Calculated properties

1. orthorhombic RuCo11 [Pmm2]: PW91 magnetic moment 1.39 μB/atom
2. tetragonal Sr2HfZrO6 [I4/m], -3% biaxial strain in the (110) plane: DFT-PBE volume 13.5 Å³/atom
3. monoclinic Ta2PdS6 [C2/m]: PBE+D3(BJ) density of states within about 0.2 eV of the Fermi level 0.144 states/eV per atom
4. monoclinic ZrCl4 [P2/c], at 3 GPa: PBE+D2 (remark: doubtful) hole mass (harmonic mean over directions) 1.365 m_e
5. monoclinic Ta3VB4 [Pm]: DFT-PBE formation energy -0.79 eV/atom
6. rhombohedral TlGaPAs [R3m]: PET-OMAD-S (machine-learned potential) (remark: without LO-TO splitting) highest zone-center phonon 327 cm-1
7. rock-salt AgCl: r²SCAN+D3(BJ) computed smallest direct gap 3.760 eV [measured: smallest direct gap = 5.1 eV (roughly, at an unstated temperature, from the absorption edge)]
8. rock-salt GeSe [Fm-3m]: DFT-r2SCAN volume 22.2 Å³/atom [measured: GeSe (Pnma): volume = 22.57 Å³/atom (diffraction)]